We ran r2SCAN on wurtzite CdO (space group P63mc) (remark: doubtful: the gap is so narrow that the bands may be crossed or inverted) and found that its theoretical smallest direct gap is 0.055 eV. When CdO (phase not stated) is measured, the smallest direct gap is 2.28 eV (100 K, thermoreflectance).

When ordered Cd0.25Zn0.75S (space group P3m1) (ε = +2.4% along [1-100], all other strain components zero) is calculated with HSE06@PBE, the theoretical smallest direct gap is 2.593 eV. In experiments on Cd0.25Zn0.75S (alloy, P63mc), the band gap is 3.2 eV (film, optical absorption).

When GeSi2O6 (space group C222) (-0.75% uniaxial strain along [001]) is calculated with LDA, the theoretical smallest direct gap is 4.523 eV.

We ran LDA on ordered Mg0.5Zn0.5Se (space group P63mc) (pressure: 2 GPa) and found that its theoretical smallest direct gap is 1.705 eV.

When ordered Sn1.5Ge1.5N4 (space group C2) (+0.5% [100] uniaxial strain) is calculated with HSE06@PBE, the theoretical smallest direct gap is 1.875 eV.

We ran PBEsol on rhombohedral AlBiO3 (space group R3c) and found that its theoretical smallest direct gap is 2.943 eV.

We ran PBE on AlInO3 (space group R-3c) and found that its theoretical smallest direct gap is 2.195 eV.

We ran PBE0@PBE on a sheet of In6Se5S (+2% biaxial strain in its plane) and found that its theoretical smallest direct gap is 2.597 eV.

We ran HSE06 on ordered PbS0.25Se0.75 (space group P-6m2) and found that its theoretical smallest direct gap is 1.721 eV.

When ordered Sc0.75In0.25N (space group Pm-3m) (pressure: 15 GPa) is calculated with HSE06, the theoretical smallest direct gap is 1.686 eV.

When anatase-type ZrO2 (space group I41/amd) (-2.25% uniaxial strain along [001], other dimensions held) is calculated with PBE0@PBE, the theoretical smallest direct gap is 6.820 eV. As measured, unstrained ZrO2 (monoclinic, P21/c) has a smallest direct gap of 5.3 eV (electron energy loss spectroscopy).

We ran GW (G₀W₀@PBE) on ordered Al0.5Ga0.5N (space group R-3m) and found that its theoretical smallest direct gap is 3.895 eV.